We ran MACE-MPA-0 (machine-learned potential) on SnHgCu$_{2}$S$_{2}$TeSe in Cm, #8 and found that its bulk modulus is 49 GPa.
When trigonal selenium (+3% biaxial strain in the (0001) plane) is calculated with DFT-LDA (remark: doubtful: it relaxed to a cell whose proportions differ from the given one's by over 8%), the volume is 23.8 Å³ per atom. Measurements on unstrained Se (P3121) find a volume of 27.26 Å³/atom (diffraction).
We ran HSE06+D3(BJ) on ZrP$_{2}$O$_{6}$F$_{2}$ in P-3m1, #164 (+1% biaxial strain in the (0001) plane) (remark: without LO-TO splitting) and found that its highest zone-center phonon is 1165 cm⁻¹.
When Mn$_{3}$V$_{6}$Ti$_{2}$Hf in Immm, #71 is calculated with hybrid DFT (HSE06), the density of states within about 0.4 eV of the Fermi level is 0.667 states/eV per atom.
When CdMg$_{3}$Te$_{4}$ in P-43m, #215 (-1.5% uniaxial strain along [111], other dimensions held) is calculated with hybrid DFT (HSE06), the calculated smallest direct gap is 2.686 eV, the energy relative to the unstrained cell is 1.625 meV/atom and the uniaxial stress, positive in tension is -0.964 GPa. Experiment gives CdMg3Te4 (alloy, F-43m) a band gap of 2.8 eV (film).
We ran optB88-vdW on Cd$_{2}$K$_{2}$Cs$_{2}$Te$_{3}$Se in C2, #5 (remark: doubtful) and found that its hole mass (harmonic mean over directions) is 0.281 m_e.
When Al$_{3}$Pt$_{4}$Ti in P4/mmm, #123 (on the lattice of TiRh4Al3) is calculated with DFT (r2SCAN), the density of states within about 0.2 eV of the Fermi level is 0.492 states/eV per atom.
When Hf$_{2}$SSe$_{2}$Te in P3m1, #156 (-0.75% uniaxial strain along [11-20]) is calculated with rVV10 (remark: without LO-TO splitting), the highest zone-center phonon is 283 cm⁻¹.
When TiN in P-6m2 (on the lattice of MoN) is calculated with DFT (r2SCAN), the magnetic moment is 0.43 μB per atom.
When Au2B in P63/mmc (on the lattice of Pt2B) is calculated with optPBE-vdW, the density of states within about 0.2 eV of the Fermi level is 0.320 states/eV per atom.
When V$_{6}$CN$_{5}$ in P-3m1, #164 is calculated with DFT (PBEsol), the bulk modulus is 339 GPa.
When AlCu$_{4}$Mo in Cmmm, #65 is calculated with optB88-vdW, the formation energy is 0.03 eV per atom.
We ran hybrid DFT (HSE06) on Rb3Cr3SeS5 in Cm and found that its density is 4.072 g/cm³, its mean distance to the nearest neighbour is 2.649 Å, its lattice constant a is 6.400 Å, its lattice constant b is 11.09 Å, its lattice constant c is 7.788 Å and its β of the conventional cell is 105.9 °.
We ran DFT (r2SCAN) on Cs2Sn2O3 in R-3m and found that its lattice constant a is 6.245 Å, its lattice constant c is 16.32 Å, its density is 4.982 g/cm³ and its mean distance to the nearest neighbour is 2.388 Å. Experimentally, Cs2Sn2O3 (orthorhombic, Pnma) has a density of 4.84 g/cm³.
When NaRb$_{5}$C$_{2}$O$_{6}$F$_{2}$ in Pm, #6 is calculated with hybrid DFT (HSE06) (remark: doubtful), the hole mass (harmonic mean over directions) is 6.496 m_e.
We ran DFT (r2SCAN) on rock-salt ZrN in Fm-3m (+3% uniaxial strain along [111]) and found that its lattice constant a is 4.607 Å, its density is 7.153 g/cm³, its mean distance to the nearest neighbour is 2.304 Å, its shortest distance from Zr to its first shell of neighbours is 2.304 Å, its longest distance from Zr to its first shell of neighbours is 2.304 Å and its mean transverse strain is -0.824 %. In the lab, unstrained ZrN (cubic, Fm-3m) shows a = 4.56 Å (298 K). In the lab, unstrained ZrN (rocksalt, Fm-3m) shows a density of 7.3 g/cm³ (X-ray density).
When MnCa$_{2}$N$_{2}$ in C2/m, #12 is calculated with rMS-RPBEl, the magnetic moment is 0.00 μB per atom.
When CdNiBa$_{2}$ in R3m, #160 is calculated with DFT (r2SCAN), the lowest optical phonon at the zone centre (negative if imaginary) is 42.24 cm⁻¹.
When In$_{4}$PtPd$_{7}$ in P-1, #2 is calculated with vdW-DF-cx, the calculated band gap is 0.00 eV.
We ran DFT (PBEsol) on ZnBe$_{2}$MgSeS$_{3}$ in Cm, #8 and found that its volume is 18.0 Å³ per atom.
We ran EV93 on K2AuAgS2 in C2/m and found that its mean electronic relative permittivity is 4.118 and its long-wavelength refractive index (mean over directions) is 2.029.
When Ga$_{2}$Na$_{2}$OSe$_{3}$ in C2, #5 is calculated with HISS, the calculated smallest direct gap is 3.569 eV, the hole mass (harmonic mean over directions) is 1.201 m_e, the shear modulus (Hill average) is 16.52 GPa, the Young's modulus (Hill average) is 43.42 GPa, the Poisson's ratio (Hill average) is 0.314 and the longitudinal speed of sound in a polycrystal is 3.860 km/s.
When In2AlAs3 in Cm is calculated with DFT (r2SCAN), the volume is 22.2 Å³ per atom.
When Hf2Ta3Pt in R-3m is calculated with hybrid DFT (HSE06), the calculated band gap is 0.00 eV.
We ran DFT (PBEsol) on Pd$_{2}$Mn in C2/m, #12 (remark: not the ground state; without LO-TO splitting) and found that its highest zone-center phonon is 229 cm⁻¹.
We ran DFT (r2SCAN) on gold(III) phosphate in I-4, #82 (remark: doubtful: two programs disagree under PBEsol) and found that its formation energy is -1.41 eV per atom.
We ran PET-MAD-S 1.6 (machine-learned potential) on AlVO4 in Cmcm and found that its shear modulus (Hill average) is 74.59 GPa, its Young's modulus (Hill average) is 185.6 GPa, its Poisson's ratio (Hill average) is 0.244, its longitudinal speed of sound in a polycrystal is 7.779 km/s, its transverse speed of sound in a polycrystal is 4.527 km/s and its elastic Debye temperature is 676.6 K.
We ran HSE06+BSE on InCl$_{2}$Br in C2/m, #12 and found that its binding energy of the lowest direct exciton is 1.306 eV, its energy of the lowest bright exciton is 3.441 eV and its refractive index at 589 nm with excitons is 2.034.
When TiP$_{2}$O$_{6}$F$_{2}$ in P-3, #147 is calculated with DFT (r2SCAN), the calculated band gap is 3.36 eV.
When NaSrBa$_{2}$ in Pmmm, #47 (on the lattice of Ba2SrCa) is calculated with DFT (r2SCAN), the calculated band gap is 0.00 eV.
We ran DFT (PBEsol) on Au$_{9}$Pd$_{2}$Li in P-3m1, #164 and found that its volume is 16.2 Å³ per atom.
We ran SCAN+rVV10 on CsH$_{2}$I in Pmmn, #59 and found that its calculated band gap is 4.72 eV.